| Formula | Space group | Case | Theory | Remark | Result | expt. |
|---|---|---|---|---|---|---|
| delafossite CuYO2 | R-3m | (11-20) surface, 7.0 Å film | DFT-PBEsol | - | VBM depth below vacuum 3.99 eV | - |
| (11-20) trigonal Si2CGe surface | P3m1 | film 5.1 angstroms in thickness | DFT (LDA) | - | density of states within about 0.2 eV of the Fermi energy 0.424 states/eV per atom | - |
| (001) beta-RuP4 surface | - | film 4.7 angstroms in thickness | PET-MAD-S 1.6 (machine-learned potential) | - | γ_surf 1.50 J/m^2 | - |
| wurtzite MgTe | P63mc | As substituting for Te, 1 in 18 | DFT-PBE | doubtful: it includes the strain energy of another functional's geometry | energy of substitution 2.09 eV | - |
| orthorhombic TiPd2Ag | Pmmn | - | MACE-MPA-0 (machine-learned potential) | - | ΔEf -0.42 eV per atom | - |
| Co4AgPd3 | R-3m | - | DFT-PBEsol | - | calculated Eg 0.00 eV | - |
| orthorhombic Hg8SeSTe6 | Amm2 | - | PBE+D3(BJ) | - | V/N 32.1 Å³ per atom | - |
| orthorhombic WO3 | Pmmn | Nb substitutional on W (NbW), 1-in-8 doping, with -1% equibiaxial strain parallel to (100) | DFT-PBEsol | - | a 5.284 Å; unit cell dimension b 5.399 Å; lattice parameter c 3.875 Å; average bond length at the dopant site (6 nearest neighbors) 1.961 Å; volumetric strain based on volume per atom 0.824 % | - |
| hexagonal Nb2MoCN2 | P-6m2 | - | SCAN | - | density of states within about 0.4 eV of the Fermi energy 0.280 states/eV per atom | - |
| (11-20) trigonal In2GaSb3 surface | P3m1 | film 6.8 angstroms in thickness | DFT-PBEsol | - | mean nearest-neighbour (NN) spacing 2.738 Å; film thickness (nucleus to nucleus) 5.208 Å; minimum distance between any two atoms 2.631 Å | - |
| rhombohedral CdI2 | R3m | freestanding sheet, 1L | DFT (LDA) | - | calculated Eg (direct) 2.476 eV | CdI2 (P63mc): smallest direct gap = 3.8 eV (at an unstated temperature, by optical reflectivity, on a single crystal) |
| CSi2 | Imma | (110) surface, 7.6 Å film | PET-OMat-S (machine-learned potential) | - | γ_surf 1.14 J/m^2 | - |
| HfTiO4 | Pmc21 | N substituting for O (next to 2 Ti), 6.25% N | DFT-PBEsol | - | total spin magnetic moment of the cell 1 Bohr magnetons; maximum local spin moment 0.496 Bohr magnetons | - |
| (100) monoclinic SnSiGe2 surface | C2/m | 6.8 Å thick hydrogen-passivated film | DFT-PBE | - | VBM depth below vacuum 4.42 eV | - |
| (001) C54 TiSi2 surface | - | film 10.6 angstroms in thickness | DFT-PBEsol | - | density of states within about 0.2 eV of the Fermi energy 0.583 states/eV per atom | - |
| Ga2TeSe | - | Cd substitutional on Ga (CdGa) (next to 1 Ga and 3 Te) in a sheet, x_Cd = 12.5% | MS2 | doubtful | work function Φ 5.63 eV | - |
| NaHg | Cmcm | (001) surface, 8.0 Å film | DFT-PBE | - | mean nearest-neighbour (NN) spacing 3.142 Å; film thickness (nucleus to nucleus) 5.610 Å; minimum distance between any two atoms 3.037 Å | - |
| cubic Ag3AsO4 | P-43n | - | DFT-r2SCAN | - | a 6.144 Å; density 6.622 g cm⁻³; mean nearest-neighbour (NN) spacing 1.959 Å; mean As–neighbor distance (4 nearest neighbors) 1.711 Å | a = 6.132 Å (H2_1, 90 K, diffraction), density = 6.657 g/cm³ (298 K) |
| rhombohedral LuGaAl2O6 | R3 | Si substitutional on Ga (SiGa), substituted fraction x = 1/4 | DFT-PBE | - | a 5.073 Å; lattice parameter c 13.84 Å; average bond length at the dopant site (6 nearest neighbors) 1.890 Å; volumetric strain based on volume per atom 0.711 % | - |
| monoclinic WMoS2Te2 | Cm | - | LAK | - | calculated Eg 0.63 eV | - |
| (11-20) trigonal InTiAs2 surface | P3m1 | film 8.4 angstroms in thickness | DFT-PBEsol | - | calculated Eg 0.00 eV | - |
| (11-20) trigonal HgCd2S2Se surface | P3m1 | film 8.4 angstroms in thickness | PBE+D4 | - | VBM depth below vacuum 5.70 eV | - |
| (110) zinc blende ZnS surface | F-43m | film 15.1 angstroms in thickness | HSE06@PBE | - | E_vac − E_CBM 3.32 eV | electron affinity = 3.8 eV ((110) face, photoemission ionisation energy minus band gap) |
| (110) orthorhombic TiNbSi4 surface | F222 | film 6.3 angstroms in thickness | DFT-PBE | - | mean nearest-neighbour (NN) spacing 2.457 Å; film thickness (nucleus to nucleus) 5.643 Å; minimum distance between any two atoms 2.386 Å | - |
| LuNi4P2 | P42/mnm | (001) surface, 8.9 Å film | DFT-PBEsol | - | mean nearest-neighbour (NN) spacing 2.292 Å; film thickness (nucleus to nucleus) 7.186 Å; minimum distance between any two atoms 2.179 Å | - |
| tetragonal CaZnBiF | P4/nmm | neutral native Bi interstitial (Bi_i), 32-atom simulation cell | DFT-r2SCAN | - | maximum host-atom displacement 1.429 Å | - |
| (11-20) trigonal AlWRu surface | P3m1 | film 4.2 angstroms in thickness | DFT-PBEsol | - | density of states within about 0.2 eV of the Fermi energy 0.967 states/eV per atom | - |
| (100) orthorhombic SrCaH4 surface | Pmn2_1 | film 9.3 angstroms in thickness | optB88-vdW | - | E_vac − E_CBM 0.99 eV | - |
| 1T-SnSe2 | P-3m1 | freestanding sheet, 5 ML | DFT (LDA) | - | E_vac − E_CBM 5.64 eV | SnSe2 (P-3m1): electron affinity = 5.18 eV (n-type) |
| Mg6SbAs3 | Cm | neutral Mg vacancy (site 6 of 6), 30-atom cell | mBJ | - | calculated max. energy gap near EF 1.295 eV; calculated energy gap between occupied and unoccupied states 0.000 eV | - |
| (010) orthorhombic InGaAsSb surface | Pmm2 | film 19.8 angstroms in thickness | DFT-PBE | - | mean nearest-neighbour (NN) spacing 2.645 Å; film thickness (nucleus to nucleus) 18.19 Å; minimum distance between any two atoms 2.477 Å | - |
| trigonal AlGa3N2P2 | P3m1 | - | r2SCAN+D3(BJ)-ATM | - | ΔEf -0.41 eV per atom | - |